{"formula": "Fe₉Pt₂Ge", "sg": "Cmmm", "xc": "PET-OMat-S (machine-learned potential)", "lowest zone-centre optic mode frequency (negative when imaginary) [1/cm]": 44.41}
{"formula": "AlBNAs", "sg": "R3m", "xc": "r2SCAN+rVV10", "lattice parameter a [Å]": 2.984, "c-axis length [Å]": 39.67, "ρ [g cm⁻³]": 4.127, "average nearest-neighbor distance [Å]": 1.884, "distance from aluminum to the closest atom in its first coordination shell [Å]": 1.830, "d_max from Al to its first coordination shell [Å]": 1.927}
{"formula": "tungsten disulphide", "case": "sheet", "xc": "GFN1-xTB (tight binding)", "remark": "without LO-TO splitting", "ω_max(Γ) [1/cm]": 450}
{"formula": "manganese thiophosphate", "sg": "C2/m", "case": "-3% isotropic strain within the (001) plane", "xc": "rev-vdW-DF2", "magnetic moment per atom [μ_B/atom]": 0.00}
{"formula": "SrCd₂S₃", "sg": "Cmmm", "xc": "PBE+D3", "near-Fermi-level density of states (DOS, window half-width ≈ 0.2 eV) [states/eV per atom]": 0.115}
{"formula": "YNi₃", "sg": "Pm-3m", "xc": "PBEsol", "V/N [Å3/atom]": 13.7, "observed": "YNi3 (R-3m): volume = 14.57 Å³/atom (diffraction)"}
{"formula": "Ru₃Ni", "sg": "P-6m2", "case": "+3% isotropic strain within the (0001) plane", "xc": "PBE", "remark": "without LO-TO splitting", "ω_max(Γ) [1/cm]": 270}
{"formula": "layered perovskite Sr₂VO₄", "case": "-0.75% isotropic strain within the (110) plane", "xc": "PBEsol", "near-Fermi-level density of states (DOS, window half-width ≈ 0.2 eV) [states/eV per atom]": 0.328, "spin polarisation near the Fermi level [%]": 82.42, "maximum local spin moment [μB]": 0.585, "strain energy [meV atom⁻¹]": 1.404, "average in-plane stress (tensile positive) [GPa]": -2.236}
{"formula": "CdZn2", "sg": "P6/mmm", "xc": "PBEsol", "remark": "without LO-TO splitting", "ω_max(Γ) [1/cm]": 191}
{"formula": "InGaNAs", "sg": "P3m1", "xc": "PET-OMat-S (machine-learned potential)", "C44 [GPa]": 22.38}
{"formula": "CoNiAl", "sg": "Cm", "xc": "PBE", "near-Fermi-level density of states (DOS, window half-width ≈ 0.2 eV) [states/eV per atom]": 0.910, "spin polarisation near the Fermi level [%]": -34.68, "maximum local spin moment [μB]": 0.671}
{"formula": "PbVO₂Se", "sg": "P4/mmm", "xc": "SevenNet-l3i5 (machine-learned potential)", "lowest zone-centre optic mode frequency (negative when imaginary) [1/cm]": -446.1}
{"formula": "tetragonal bismuthyl chloride", "case": "at a pressure of 6 GPa", "xc": "PBE+D3(BJ)", "lattice parameter a [Å]": 3.847, "c-axis length [Å]": 6.979, "ρ [g cm⁻³]": 8.374, "average nearest-neighbor distance [Å]": 2.534, "distance from oxygen to the closest atom in its first coordination shell [Å]": 2.302, "d_max from O to its first coordination shell [Å]": 2.302, "observed": "BiOCl (P4/nmm) at ambient pressure: density = 7.72 g/cm³ (288 K); BiOCl (tetragonal, P4/nmm) at ambient pressure: a = 3.891, c = 7.369 Å"}
{"formula": "Sc2S3", "sg": "C2/m", "xc": "SevenNet-0+D3(BJ) (machine-learned potential)", "V/N [Å3/atom]": 20.4}
{"formula": "Mo₆NiS₈", "sg": "R-3", "case": "at a pressure of 8 GPa", "xc": "PBEsol", "near-Fermi-level density of states (DOS, window half-width ≈ 0.4 eV) [states/eV per atom]": 0.591, "maximum local spin moment [μB]": 0.000}
{"formula": "NaSnP", "sg": "P6₃mc", "case": "+3% isotropic strain within the (10-10) plane", "xc": "PBE", "effective mass of electrons [m₀]": 0.28}